Simulation summary

NbRh3 (P63/mmc) | r2SCAN | K0: 273 GPa
TaPt2S3Se3 (Cm), +3.6% (100) biaxial strain | r2SCAN+D3(BJ) | average volume per atom: 21.2 Å³/atom
Ba2Cu2MnO2Se2 (I4/mmm) | PBEsol | density of states N(E) averaged over approximately EF ± 0.2 eV: 0.309 states/eV per atom | spin polarisation near the Fermi level: -78.53 % | largest atomic spin magnetic moment: 3.556 μB
Li2Ba2BiSb (Imma), +2% (001) biaxial strain | TPSS | calculated electronic band gap: 0.32 eV
MgCd2Sn2Se5 (R3m), R3m ordered phase, 30% dissimilar pairs | PET-OMAD-S (machine-learned potential) | K0: 58 GPa
phenanthrene (C14H10) | vdW-DF3-opt1 | calculated smallest direct gap: 2.777 eV
KCuC2N2 (R-3m) | r2SCAN | electron effective mass: 0.92 m₀
AlB2-type chromium diboride | r2SCAN | density of states N(E) averaged over approximately EF ± 0.2 eV: 0.393 states/eV per atom | ⟨vF⟩: 3.273 10⁵ m/s | spin polarisation near the Fermi level: 68.52 % | largest atomic spin magnetic moment: 2.173 μB [expt.: ordered moment = 0.5 μB (for Cr, in a cycloidal order, by neutron scattering, on a very thin sample)]
BaCuSi (P63/mmc) | PBEsol | density of states N(E) averaged over approximately EF ± 0.2 eV: 0.702 states/eV per atom | G_Hill: 22.58 GPa | E_VRH: 59.66 GPa | elastic stiffness coefficient c11: 88.26 GPa | elastic stiffness coefficient c12: 51.11 GPa | elastic stiffness coefficient c13: 33.18 GPa
Zr2TiBi (Cmcm) | PBEsol | E_f: -0.17 eV per atom
MnRhCoSi (F-43m), -1% (001) biaxial strain | HSE06 | density of states N(E) averaged over approximately EF ± 0.2 eV: 0.211 states/eV per atom | spin polarisation near the Fermi level: 65.23 % | largest atomic spin magnetic moment: 3.756 μB
V3Ru4Zn (R-3m) | r2SCAN | calculated electronic band gap: 0.00 eV